Computed values

* RuCuBi2O6 (R3): DFT-PBEsol (remark: not the ground state; doubtful: the cell's symmetry or starting geometry may have kept it from a lower structure) min. optical phonon freq. at Γ (imag. as negative) 83.14 cm-1
* orthorhombic Au1 B2 Zr2 (Cmmm, no. 65), in the Ti2AuB2 lattice: DFT-PBEsol room-temperature resistivity 14.0 μΩ-cm
* Ru3Zn (P-6m2), +2% biaxial strain in the (10-10) plane, other dimensions held: HISS DOS within ~0.2 eV of E_F 0.395 states/eV per atom, Fermi-surface average of v_F 7.097 10⁵ m/s, strain energy per atom 20.92 meV per atom, mean biaxial stress (tension positive) 11.91 GPa
* tetragonal Be1 C1 N2 (I-42d, no. 122), 6 GPa: DFT (LDA) calculated electronic band gap 4.19 eV
* BaLuO6I (P312): r²SCAN+D4 calculated direct band gap 2.984 eV
* monoclinic Cu1 Li5 O4 (C2/m, no. 12), ε_biax = -1% in the (100) plane: MACE-MPA-0 (machine-learned potential) (remark: without LO-TO splitting) highest Γ-point phonon frequency 590 cm-1
* orthorhombic Ga1 Mo1 Nb1 Ti1 (Cmm2, no. 35): HSE03 volume 16.1 A^3/atom
* Sn7Ge (I-42m): HISS calculated electronic band gap 0.00 eV
* Sc3AuGa2AlGe2 (Amm2): DFT-r2SCAN formation energy -0.69 eV/atom
* thortveitite-type Y2Si2O7, ε_biax = -2% in the (001) plane: DFT-r2SCAN volume 12.8 A^3/atom [experiment: unstrained Y2Si2O7 (C2/m): volume 12.91 Å³/atom (100 K, diffraction)]
* Cr5Al4Si (P4/mmm): SevenNet-0 (machine-learned potential) min. optical phonon freq. at Γ (imag. as negative) 85.34 cm-1
* rhombohedral Ga1 O6 Y3 (R3, no. 146): DFT-PBEsol optical anisotropy Δn (n_e − n_o) -0.062
* rhombohedral Cd1 Ga2 Se2 (R-3m, no. 166): PET-OMat-S (machine-learned potential) min. optical phonon freq. at Γ (imag. as negative) 10.76 cm-1
* tetragonal Co2 Nb1 Si3 (P-4m2, no. 115): PET-OMat-S (machine-learned potential) volume 14.1 A^3/atom
* hexagonal C2 In1 Nb4 Si1 (P-6m2, no. 187): DFT-PBEsol formation energy -0.58 eV/atom
* Rb2BaThTe4 (P2/m): PET-OMat-S+D3(BJ) (machine-learned potential) formation energy -1.34 eV/atom